DFT results

nickel tin hydride (NiSnH₃) (space group Cmcm, #63) by WC -> DOS near EF (about ±0.2 eV) 0.139 states/eV per atom
GeZr2SiO8 (space group Cmm2), on the lattice of HfZr2SiO8 by PBE+U -> hole conductivity effective mass (directional harmonic mean) 2.299 m₀
TiVW2N2 (space group C2221) by PBE -> heat of formation -0.63 eV per atom
LiSbSe₂, 2D sheet, in-plane εxx = εyy = +2% by PBEsol -> average nearest-neighbor distance 2.627 Å, z_max − z_min of the atomic positions 8.571 Å, minimum first-shell distance around Se 2.502 Å, largest Se–ligand distance in the first coordination shell 2.929 Å
Nb2WMo (space group Pmm2), -1% biaxial strain in the (001) plane by MACE-MPA-0 (machine-learned potential) -> atomic volume 16.8 Å^3/atom
CSi3 (space group R3m) by rSCAN -> DOS near EF (about ±0.2 eV) 0.159 states/eV per atom, mean Fermi speed 6.626 10⁵ m/s
ordered Ga₀.₂₅Al₀.₇₅Sb (space group R3m, #160), (0001) in-plane biaxial strain of +0.75% by PBE -> strain perpendicular to the (0001) plane -0.367 %
PbCdSSe (space group P3m1), -0.5% uniaxial strain along [11-20] by r2SCAN -> atomic volume 25.0 Å^3/atom
Ca₃Zn₂CdS₃Se₃ (space group P31m, #157) by HSE06@PBE -> calculated minimum direct band gap 2.421 eV
indium aluminum phosphide (In₅AlP₆) (space group P-4m2, #115) by LDA (remark: doubtful: the result may owe much to the strain of another method's geometry) -> hole conductivity effective mass (directional harmonic mean) 0.148 m₀
Pt₂NiAg₂Cu₇ intermetallic (space group Pmm2, #25), (001) in-plane biaxial strain of -1% by EAM (force field) -> atomic volume 12.8 Å^3/atom
ordered Ge₀.₂₅Si₀.₇₅O₂ (space group C2, #5) by PBE -> calculated band gap 4.68 eV
indium vanadium carbide (InVC₂) (space group P3m1, #156), P3m1 chemical order, 50% hetero-pairs by PBE (remark: doubtful: a label or description may not fit the structure that was computed) -> heat of formation 0.68 eV per atom
rock-salt GeSe (space group Fm-3m) by PET-OMAD-S (machine-learned potential) -> K0 71 GPa [lab value: GeSe (Pnma): bulk modulus = 37.9 GPa]
lanthanum lutetium tantalum oxide (LaLuTa₂O₈) (space group C2, #5), -3.6% biaxial (100) strain at constant perpendicular cell length by r2SCAN+rVV10 -> electron effective mass m* 1.62 m₀
yttrium palladium germanide (YPd₃Ge) (space group P4mm, #99) by PET-MAD-S 1.6 (machine-learned potential) -> atomic volume 18.5 Å^3/atom
cubic caesium lead bromide, at a pressure of 2 GPa by GW (G0W0@LDA) -> calculated band gap 2.36 eV
ScB₅N₆ (space group Cm, #8) by LDA (remark: doubtful) -> electron effective mass m* 1.16 m₀
elemental sulfur (S) (space group Pm-3m, #221) by AM05 -> DOS near EF (about ±0.2 eV) 0.440 states/eV per atom
ordered Sn₀.₅Ge₀.₅N (space group Ima2, #46), (001) in-plane biaxial strain of -0.5% by PBE -> hole conductivity effective mass (directional harmonic mean) 0.625 m₀, energy relative to the unstrained structure 0.551 meV per atom, mean in-plane stress (negative in compression) -1.132 GPa
hafnium(IV) oxide (HfO₂) (space group Pca2₁, #29), at a pressure of 8 GPa by optB88-vdW (remark: doubtful: it includes the strain energy of another functional's geometry) -> enthalpy relative to the P42/nmc phase -25.22 meV per atom
Ir₂NiGe₂Si (space group P3m1, #156), cell parameters taken from Co₂NiGe₂Si by r2SCAN -> DOS near EF (about ±0.2 eV) 0.218 states/eV per atom
ordered Cd₀.₅Hg₀.₅S (space group P-4m2, #115) by MACE-MPA-0+D3(BJ) (machine-learned potential) -> ΔE vs. R3m order 0.357 meV per atom
titanium aluminum oxide (Ti₂AlO₄) (space group Fd-3m, #227), at a pressure of 9 GPa by PBEsol -> DOS near EF (about ±0.4 eV) 0.462 states/eV per atom
WSSe, 2D sheet by HSE06 (remark: doubtful: the step to a band edge, which was taken from another method's bands, may not hold here) -> electron affinity 3.77 eV
TiPdZn₂ intermetallic (space group Fm-3m, #225), ε_[110] = +0.8%, uniaxial by AM05 -> atomic volume 13.8 Å^3/atom
ordered CdS₀.₁₂₅Se₀.₅Te₀.₃₇₅ (space group P3m1, #156), (0001) in-plane biaxial strain of +1% by PBE -> strain perpendicular to the (0001) plane -0.828 %
tetragonal barium iron arsenide (space group I4/mmm, #139) by PBEsol (remark: doubtful) -> DOS near EF (about ±0.2 eV) 0.651 states/eV per atom
Ga2CS (space group P3m1) by PET-OMAD-S (machine-learned potential) -> atomic volume 15.8 Å^3/atom
WSTe (space group R3m) by PBE+D3(BJ) -> cell length a 3.327 Å, length of lattice vector c 19.31 Å, D_calc 9.247 g/cm³, average nearest-neighbor distance 2.523 Å
15R-ZnS (space group R3m), -3.6% uniaxial strain along [11-20] by PET-OMat-S (machine-learned potential) -> atomic volume 19.9 Å^3/atom [lab value: unstrained ZnS (15-layer polytype, R3m): volume = 19.85 Å³/atom (diffraction)]
zirconium nickel telluride (Zr₆NiTe₂) (space group P-62m, #189), (10-10) in-plane biaxial strain of -1.6% by LDA -> DOS near EF (about ±0.2 eV) 0.621 states/eV per atom, energy relative to the unstrained structure 7.805 meV per atom, mean in-plane stress (negative in compression) -3.911 GPa